{"compound": "Sc2InAlN4", "space_group": "P2/m", "method": "DFT-r2SCAN", "remark": "doubtful: it includes the strain energy of another functional's geometry", "formation enthalpy [eV/atom]": -1.34}
{"compound": "AuCu3Sn4", "space_group": "Pmma", "method": "DFT (LDA)", "remark": "doubtful: it includes the strain energy of another functional's geometry", "formation enthalpy [eV/atom]": -0.08}
{"compound": "NaYF4", "space_group": "R-3m", "method": "SCAN", "formation enthalpy [eV/atom]": -3.98, "experiment": "NaYF4 (alloy, P-6): formation enthalpy = -2311 kJ/mol, or -3.992 eV/atom (298 K, oxide melt solution calorimetry)"}
{"compound": "WSn3Se8", "space_group": "P-3m1", "method": "PET-OMat-S (machine-learned potential)", "remark": "doubtful: it includes the strain energy of another functional's geometry", "formation enthalpy [eV/atom]": -0.25}
{"compound": "AuAgSn2", "space_group": "P-3m1", "method": "PET-MAD-S 1.6 (machine-learned potential)", "formation enthalpy [eV/atom]": -0.04}
{"compound": "gallium orthophosphate", "space_group": "I-4", "method": "BLYP", "remark": "doubtful: it includes the strain energy of another functional's geometry", "formation enthalpy [eV/atom]": -2.15, "experiment": "GaPO4 (trigonal, P3121): formation enthalpy = -1413 kJ/mol"}
{"compound": "Ga2AlAs3", "space_group": "P-4m2", "system": "P-4m2-ordered, unlike-pair fraction 44%", "method": "DFT-PBEsol", "formation enthalpy [eV/atom]": -0.35}
{"compound": "AlGa2N3", "space_group": "Fmm2", "method": "MACE-MPA-0 (machine-learned potential)", "remark": "doubtful: it includes the strain energy of another functional's geometry", "formation enthalpy [eV/atom]": -0.42}
{"compound": "Hf2SiGeO8", "space_group": "Imm2", "method": "LAK", "formation enthalpy [eV/atom]": -3.02}
{"compound": "Pt3RuGe2Si2", "space_group": "Pm", "method": "MACE-MPA-0 (machine-learned potential)", "formation enthalpy [eV/atom]": -0.57}
{"compound": "W2SSe3", "space_group": "Pmn2_1", "method": "r2SCAN+D3(BJ)", "formation enthalpy [eV/atom]": -0.70}
{"compound": "MnVPAs", "space_group": "P3m1", "method": "DFT-PBEsol", "formation enthalpy [eV/atom]": -0.55}
{"compound": "LuIn3", "space_group": "Pm-3m", "method": "DFT (LDA)", "formation enthalpy [eV/atom]": -0.43}
{"compound": "NaTl-type NaIn", "method": "DFT-PBE", "formation enthalpy [eV/atom]": -0.16}
{"compound": "Pb2BiNbO6", "space_group": "P4/mmm", "method": "SevenNet-0 (machine-learned potential)", "formation enthalpy [eV/atom]": -1.47}
{"compound": "YZnTlC2", "space_group": "P-4m2", "method": "rev-vdW-DF2", "formation enthalpy [eV/atom]": 0.84}
{"compound": "Ba3Y2S6", "space_group": "I4/mmm", "method": "DFT-PBE", "formation enthalpy [eV/atom]": -2.12}
{"compound": "AlCNi3", "space_group": "Pm-3m", "method": "DFT (LDA)", "formation enthalpy [eV/atom]": -0.23}
{"compound": "GaAlO3", "space_group": "R-3", "method": "SevenNet-l3i5 (machine-learned potential)", "formation enthalpy [eV/atom]": -2.41}
{"compound": "CoRuSi4", "space_group": "I4_1/amd", "method": "MACE-MPA-0 (machine-learned potential)", "formation enthalpy [eV/atom]": -0.37}
{"compound": "BaAu3Ga4", "space_group": "P4/mmm", "method": "PET-OMat-S (machine-learned potential)", "formation enthalpy [eV/atom]": -0.47}
{"compound": "TiSi3O8", "space_group": "I-42d", "system": "I212121 order", "method": "r2SCAN+D3(BJ)-ATM", "formation enthalpy [eV/atom]": -3.04}
{"compound": "TiVO3", "space_group": "R3c", "method": "DFT-PBEsol", "formation enthalpy [eV/atom]": -2.69}
{"compound": "Pb2SnTiO6", "space_group": "Pmm2", "method": "DFT-PBE", "formation enthalpy [eV/atom]": -1.80}